monoclinic CoSnTe (P2_1/c, no. 14) / DFT (r2SCAN) / onset of strong absorption (10 per μm): 0.875 eV / reflectance at 589 nm: 51.52 % / refractive index at 589 nm: 4.682 / extinction coefficient at 589 nm: 2.519 / refractive index at 193 nm: 1.104 / extinction coefficient at 193 nm: 2.350
monoclinic ordered In0.5Al0.5Cl3 (C2, no. 5), +1% axial strain in the [100] direction / HSE06+D3 / onset of strong absorption (10 per μm): 5.624 eV / reflectance at 589 nm: 7.896 % / refractive index at 589 nm: 1.782 / extinction coefficient at 589 nm: 0.000 / refractive index at 193 nm: 2.024 / extinction coefficient at 193 nm: 0.372
tetragonal BaZrO3 (I4/mcm, no. 140), +4.5% shear deformation between [100] and [001] / evGW@r²SCAN / onset of strong absorption (10 per μm): 6.010 eV / reflectance at 589 nm: 12.39 % / refractive index at 589 nm: 2.087 / extinction coefficient at 589 nm: 0.000 / refractive index at 193 nm: 2.736 / extinction coefficient at 193 nm: 0.336
hexagonal CdZnSSe (P6_3mc, no. 186) / DFT-PBEsol / onset of strong absorption (10 per μm): 2.735 eV / reflectance at 589 nm: 23.32 % / refractive index at 589 nm: 2.837 / extinction coefficient at 589 nm: 0.276 / refractive index at 193 nm: 2.114 / extinction coefficient at 193 nm: 1.786
orthorhombic BeMg3TeS3 (Amm2, no. 38) / PBEsol0 / onset of strong absorption (10 per μm): 5.136 eV / reflectance at 589 nm: 13.09 % / refractive index at 589 nm: 2.134 / extinction coefficient at 589 nm: 0.000 / refractive index at 193 nm: 3.107 / extinction coefficient at 193 nm: 1.021
KFeO6I (P312), at 5 GPa / rMGGAC / onset of strong absorption (10 per μm): 2.748 eV / reflectance at 589 nm: 15.06 % / refractive index at 589 nm: 2.268 / extinction coefficient at 589 nm: 0.000 / refractive index at 193 nm: 1.439 / extinction coefficient at 193 nm: 0.901
Zn3Cd5Se4Te4 (Cm) / HSE12 / onset of strong absorption (10 per μm): 3.305 eV / reflectance at 589 nm: 21.15 % / refractive index at 589 nm: 2.696 / extinction coefficient at 589 nm: 0.128 / refractive index at 193 nm: 2.532 / extinction coefficient at 193 nm: 1.863
monoclinic BiNbO4 (C2/c, no. 15) / DFT-PBEsol / onset of strong absorption (10 per μm): 2.774 eV / reflectance at 589 nm: 24.59 % / refractive index at 589 nm: 2.968 / extinction coefficient at 589 nm: 0.000 / refractive index at 193 nm: 2.251 / extinction coefficient at 193 nm: 1.754
monoclinic CdBe2S3 (Cc, no. 9), using the MgBe2S3 cell parameters / DFT (r2SCAN) / onset of strong absorption (10 per μm): 4.297 eV / reflectance at 589 nm: 17.65 % / refractive index at 589 nm: 2.449 / extinction coefficient at 589 nm: 0.000 / refractive index at 193 nm: 3.259 / extinction coefficient at 193 nm: 1.367
cubic Be6CdHgTe8 (F-43m, no. 216) / TPSSh / onset of strong absorption (10 per μm): 3.213 eV / reflectance at 589 nm: 24.60 % / refractive index at 589 nm: 2.965 / extinction coefficient at 589 nm: 0.089 / refractive index at 193 nm: 1.951 / extinction coefficient at 193 nm: 2.920
monoclinic MgTa2O6 (C2/m, no. 12), using the MgV2O6 cell parameters / DFT-PBEsol / onset of strong absorption (10 per μm): 4.798 eV / reflectance at 589 nm: 12.90 % / refractive index at 589 nm: 2.121 / extinction coefficient at 589 nm: 0.000 / refractive index at 193 nm: 2.451 / extinction coefficient at 193 nm: 1.118 [experiment: unstrained MgTa2O6 (P42/mnm): refractive index 2.18 (along c, direct focusing in a polarizing microscope)]
double perovskite Sr2AlTaO6 (Fm-3m), +1% biaxial strain in the (110) plane / hybrid DFT (HSE06) / onset of strong absorption (10 per μm): 5.473 eV / reflectance at 589 nm: 11.62 % / refractive index at 589 nm: 2.034 / extinction coefficient at 589 nm: 0.000 / refractive index at 193 nm: 2.175 / extinction coefficient at 193 nm: 1.615
trigonal InSnO3 (P-31m, no. 162), (0001) in-plane biaxial strain of -0.8% / DFT-PBEsol / onset of strong absorption (10 per μm): 2.673 eV / reflectance at 589 nm: 16.77 % / refractive index at 589 nm: 2.350 / extinction coefficient at 589 nm: 0.268 / refractive index at 193 nm: 1.792 / extinction coefficient at 193 nm: 0.812
α-V2O5 / MVS / onset of strong absorption (10 per μm): 2.863 eV / reflectance at 589 nm: 18.41 % / refractive index at 589 nm: 2.503 / extinction coefficient at 589 nm: 0.000 / refractive index at 193 nm: 2.101 / extinction coefficient at 193 nm: 1.275 [experiment: refractive index 2.42]
tetragonal AgBGeS4 (I-4, no. 82) / DFT-PBEsol / onset of strong absorption (10 per μm): 2.160 eV / reflectance at 589 nm: 33.91 % / refractive index at 589 nm: 3.758 / extinction coefficient at 589 nm: 0.328 / refractive index at 193 nm: 2.138 / extinction coefficient at 193 nm: 1.972
hexagonal Sc2O3 (P6_3mc, no. 186), at 12 gigapascals / hybrid DFT (HSE06) / onset of strong absorption (10 per μm): 3.758 eV / reflectance at 589 nm: 14.75 % / refractive index at 589 nm: 2.247 / extinction coefficient at 589 nm: 0.000 / refractive index at 193 nm: 2.840 / extinction coefficient at 193 nm: 0.634 [experiment: Sc2O3 (Ia-3) at ambient pressure: refractive index 1.994 (at 589 nm)]
tetragonal Pb4GeS5 (I4, no. 79), (001) in-plane biaxial strain of -2.4% / DFT (r2SCAN) / onset of strong absorption (10 per μm): 1.655 eV / reflectance at 589 nm: 44.77 % / refractive index at 589 nm: 4.785 / extinction coefficient at 589 nm: 1.091 / refractive index at 193 nm: 1.091 / extinction coefficient at 193 nm: 1.873
orthorhombic Cd5MgSTe5 (Pmm2, no. 25) / hybrid DFT (HSE06) / onset of strong absorption (10 per μm): 3.066 eV / reflectance at 589 nm: 22.43 % / refractive index at 589 nm: 2.786 / extinction coefficient at 589 nm: 0.181 / refractive index at 193 nm: 1.876 / extinction coefficient at 193 nm: 1.848
orthorhombic MgZnIn4O8 (Amm2, no. 38) / hybrid DFT (HSE06) / onset of strong absorption (10 per μm): 3.962 eV / reflectance at 589 nm: 11.86 % / refractive index at 589 nm: 2.051 / extinction coefficient at 589 nm: 0.000 / refractive index at 193 nm: 2.194 / extinction coefficient at 193 nm: 0.503
monoclinic K4NaLiB2P4 (Cm, no. 8), at 2 gigapascals / DFT-PBEsol / onset of strong absorption (10 per μm): 2.280 eV / reflectance at 589 nm: 28.64 % / refractive index at 589 nm: 3.296 / extinction coefficient at 589 nm: 0.144 / refractive index at 193 nm: 1.774 / extinction coefficient at 193 nm: 1.593
tetragonal Sr3Pb5O8 (I4mm, no. 107), using the Ba3Pb5O8 cell parameters / DFT-PBEsol / onset of strong absorption (10 per μm): 2.328 eV / reflectance at 589 nm: 27.39 % / refractive index at 589 nm: 3.187 / extinction coefficient at 589 nm: 0.160 / refractive index at 193 nm: 1.473 / extinction coefficient at 193 nm: 1.503
α-GeS, +1.8% shear deformation between [010] and [001] / r²SCAN+rVV10 / onset of strong absorption (10 per μm): 2.147 eV / reflectance at 589 nm: 39.24 % / refractive index at 589 nm: 4.320 / refractive index at 193 nm: 1.581 / extinction coefficient at 193 nm: 2.788 [experiment: unstrained GeS (Pnma): refractive index 3.267 (at 589 nm)]
tetragonal HfTiGe2O8 (I-4, no. 82), (001) in-plane biaxial strain of +1.6% / DD-PBE0 / onset of strong absorption (10 per μm): 4.212 eV / reflectance at 589 nm: 13.98 % / refractive index at 589 nm: 2.194 / extinction coefficient at 589 nm: 0.000 / refractive index at 193 nm: 2.464 / extinction coefficient at 193 nm: 0.903
orthorhombic Hg3PbS2Se2 (Cmm2, no. 35) / hybrid DFT (HSE06) / onset of strong absorption (10 per μm): 2.127 eV / reflectance at 589 nm: 30.69 % / refractive index at 589 nm: 3.420 / extinction coefficient at 589 nm: 0.448 / refractive index at 193 nm: 1.662 / extinction coefficient at 193 nm: 1.775
orthorhombic In5GaP3Sb3 (Pmm2, no. 25) / SCAN0 / onset of strong absorption (10 per μm): 2.326 eV / reflectance at 589 nm: 32.06 % / refractive index at 589 nm: 3.570 / refractive index at 193 nm: 1.510 / extinction coefficient at 193 nm: 2.845
tetragonal Pb2ZrSnO6 (P4/mmm, no. 123) / evGW0@r²SCAN / onset of strong absorption (10 per μm): 4.268 eV / reflectance at 589 nm: 17.61 % / refractive index at 589 nm: 2.446 / extinction coefficient at 589 nm: 0.000 / refractive index at 193 nm: 2.840 / extinction coefficient at 193 nm: 1.427
tetragonal InTe (I4/mcm, no. 140), +2.4% axial strain in the [001] direction / BEEF-vdW / onset of strong absorption (10 per μm): 1.585 eV / reflectance at 589 nm: 47.38 % / refractive index at 589 nm: 4.755 / extinction coefficient at 589 nm: 1.740 / refractive index at 193 nm: 0.837 / extinction coefficient at 193 nm: 1.924
tetragonal LaScOS2 (P4/nmm, no. 129), using the LaScOSe2 cell parameters / hybrid DFT (HSE06) / onset of strong absorption (10 per μm): 3.367 eV / reflectance at 589 nm: 19.25 % / refractive index at 589 nm: 2.563 / extinction coefficient at 589 nm: 0.020 / refractive index at 193 nm: 1.958 / extinction coefficient at 193 nm: 1.198
Zr2N2Te (Immm) / r²SCANh / onset of strong absorption (10 per μm): 3.012 eV / reflectance at 589 nm: 27.25 % / refractive index at 589 nm: 3.184 / extinction coefficient at 589 nm: 0.048 / refractive index at 193 nm: 2.012 / extinction coefficient at 193 nm: 1.547
orthorhombic LaLuTa2N4O2 (Fmm2, no. 42) / DFT (r2SCAN) / onset of strong absorption (10 per μm): 2.055 eV / reflectance at 589 nm: 32.58 % / refractive index at 589 nm: 3.579 / extinction coefficient at 589 nm: 0.517 / refractive index at 193 nm: 2.202 / extinction coefficient at 193 nm: 1.280
tetragonal Sr2CrTaO6 (P4/mcc, no. 124) / DFT-PBEsol (remark: not the ground state) / onset of strong absorption (10 per μm): 2.219 eV / reflectance at 589 nm: 25.11 % / refractive index at 589 nm: 2.990 / extinction coefficient at 589 nm: 0.224 / refractive index at 193 nm: 1.769 / extinction coefficient at 193 nm: 1.231
post-perovskite MgGeO3 (Cmcm), -2% biaxial strain in the (100) plane / DFT (r2SCAN) / onset of strong absorption (10 per μm): 5.396 eV / reflectance at 589 nm: 9.775 % / refractive index at 589 nm: 1.910 / extinction coefficient at 589 nm: 0.000 / refractive index at 193 nm: 2.132 / extinction coefficient at 193 nm: 0.220 [experiment: unstrained MgGeO3 (phase not stated): refractive index 1.759 (at 589 nm, greatest principal value)]